Q: What does r2SCAN+U give for the (10-11) surface of BaNi2F6 (P-31m)?
A: The surface energy is 0.52 J/m2.

Q: What does r2SCAN give for Mn2AgZn9 (P4/mmm)?
A: The bulk modulus is 97 GPa.

Task: estimate the r2SCAN with the coupling to phonons result for Lu2NS (P63/mmc).
Answer: Sommerfeld coefficient γ in r2SCAN 5.16 mJ/(mol K²)

Q: What does HSE06 give for AuAsS (P21)?
A: The calculated band gap is 0.00 eV.

Task: estimate the r2SCAN+rVV10 result for calcium bismuth niobate (Cmc21).
Answer: change of the mean refractive index with pressure 9.21 10⁻³ per GPa, largest stress-optic coefficient 8.55 per TPa, largest acousto-optic figure of merit for longitudinal sound 11.18 10⁻¹⁵ s³/kg and largest Brillouin figure n⁷p²/ρv 630 10⁻⁹ m² s/kg

Task: estimate the r2SCAN+U result for calcium pyroantimonate (Imma).
Answer: volume 12.7 Å³/atom
When Ca2Sb2O7 (Fd-3m) is measured, the volume is 12.27 Å³/atom (diffraction).

Task: estimate the r2SCAN, for the best-conducting or the mean polarisation result for Co2Al (P-3m1) (remark: above a zero of ε1 at 1.01 eV that is too damped to count).
Answer: energy of the lowest plasmon for the best-conducting or the mean polarisation 18.00 eV

Task: estimate the r2SCAN result for a Mn2ScO6(101) slab (P42/mnm).
Answer: work function 7.14 eV

Task: estimate the a fit to the RPA's screening (on r2SCAN's bands) result for CuAl3P2Se2 (P-4m2).
Answer: inverse range of the screening 1.21 Å⁻¹

Task: estimate the r2SCAN, of the electrons alone, at long wavelengths result for Sr-åkermanite (strontium magnesium disilicate).
Answer: birefringence 0.013 and refractive index 1.647

Q: What does r2SCAN give for YIn (Cmcm)?
A: The density is 5.97 g/cm³, the energy above competing phases is -16 meV/atom, the cohesive energy is 3.88 eV/atom and the states at Fermi level is 0.62 per eV per atom.

Q: What does r2SCAN give for Zr5In4Al (P4/mmm)?
A: The width of the hyperbolic range of photon energy is 0.00 eV, the chroma C* is 3, the lightness L* is 73, the redness a* is 3, the yellowness b* is 0.0 and the least plasma energy over polarisations is 2.51 eV.